DFT results

With MACE-MPA-0 (machine-learned potential), we obtain for Sc4PSb3 in Cmmm a lowest zone-center optical phonon frequency (negative if imaginary) of 71.53 cm^-1.

Calculations on RbLiS in P4/nmm, no. 129 with DFT (r2SCAN) yield a cell volume per atom of 23.5 Å^3/atom. Experimentally, it has a volume of 23.67 Å³/atom (diffraction).